AgAl [Pmmn], -1.2% biaxial strain in the (010) plane by PBE => a-axis lattice constant 3.062 Å, b-axis lattice constant 3.984 Å, unit-cell parameter c 5.463 Å, calculated density 6.720 g/cm3, mean nearest-neighbour (NN) spacing 2.692 Å, shortest Ag nearest-neighbour distance 2.692 Å
AgBSe2 [Cm], at 5 GPa by PBEsol => a-axis lattice constant 8.253 Å, b-axis lattice constant 3.222 Å, unit-cell parameter c 6.051 Å, calculated density 6.387 g/cm3, mean nearest-neighbour (NN) spacing 2.066 Å, mean distance between the silver site and the 7 closest atoms 2.748 Å
Co2PtPd [Pmmm] by PBEsol => a-axis lattice constant 2.639 Å, b-axis lattice constant 3.671 Å, unit-cell parameter c 5.281 Å, calculated density 13.61 g/cm3, mean nearest-neighbour (NN) spacing 2.615 Å, shortest Pd nearest-neighbour distance 2.624 Å
Ca2CuO2Cl2 [I4/mmm] by PBEsol => a-axis lattice constant 3.830 Å, unit-cell parameter c 14.91 Å, calculated density 3.745 g/cm3, mean nearest-neighbour (NN) spacing 2.307 Å, shortest O nearest-neighbour distance 1.915 Å, longest center-to-vertex distance in the O coordination polyhedron 1.915 Å; vs expt.: a = 3.868, c = 15.032 Å (single crystal, 293 K, single-crystal X-ray diffraction)
Sc2InN3 [Immm], -3% uniaxial strain along [010] by PBE => a-axis lattice constant 3.280 Å, b-axis lattice constant 4.451 Å, unit-cell parameter c 9.785 Å, calculated density 5.736 g/cm3, mean nearest-neighbour (NN) spacing 2.227 Å, shortest In nearest-neighbour distance 2.225 Å
FeNi3ZnAl3 [P4mm] by PBE => a-axis lattice constant 2.924 Å, unit-cell parameter c 11.25 Å, calculated density 6.533 g/cm3, mean nearest-neighbour (NN) spacing 2.484 Å
HoCoGa3 [Pm-3m] by PBE => a-axis lattice constant 6.306 Å
Fe3O4 [Fd-3m] by PBEsol (remark: not the ground state) => a-axis lattice constant 8.063 Å, calculated density 5.868 g/cm3, mean nearest-neighbour (NN) spacing 1.912 Å, shortest O nearest-neighbour distance 1.906 Å, longest center-to-vertex distance in the O coordination polyhedron 1.927 Å; vs expt.: a = 8.391 Å (magnetite), density = 5.17 g/cm³ (cubic, 298 K)
PbSnO3 [Amm2], +2.25% biaxial strain in the (010) plane by PBE => a-axis lattice constant 4.212 Å, b-axis lattice constant 5.766 Å, unit-cell parameter c 6.043 Å, calculated density 8.462 g/cm3, mean nearest-neighbour (NN) spacing 2.131 Å, shortest Pb nearest-neighbour distance 2.397 Å; vs expt.: unstrained PbSnO3 (phase not stated): density = 8.1 g/cm³
Hf2TiSnS8, ultrathin sheet, +0.5% uniaxial strain in its plane, at right angles to a shortest lattice vector by PBEsol => a-axis lattice constant 3.548 Å, b-axis lattice constant 12.44 Å, mean nearest-neighbour (NN) spacing 2.480 Å, thickness between the outermost atoms 3.100 Å, shortest S nearest-neighbour distance 2.375 Å, longest center-to-vertex distance in the S coordination polyhedron 2.634 Å
BaSrTe2O6 [Pm], +3% biaxial strain in the (001) plane by LDA => a-axis lattice constant 4.432 Å, b-axis lattice constant 6.020 Å, unit-cell parameter c 6.740 Å, calculated density 5.558 g/cm3, mean nearest-neighbour (NN) spacing 2.047 Å, shortest O nearest-neighbour distance 1.884 Å
AgCuS [Cmcm] by PBEsol => a-axis lattice constant 3.899 Å, b-axis lattice constant 6.716 Å, unit-cell parameter c 8.051 Å, calculated density 6.411 g/cm3, mean nearest-neighbour (NN) spacing 2.298 Å, shortest Ag nearest-neighbour distance 2.416 Å; vs expt.: a = 4.06, b = 6.66, c = 7.99 Å (diffraction, on the paper's own axes), density = 6.33 g/cm³ (stromeyerite, calculated from X-ray cell)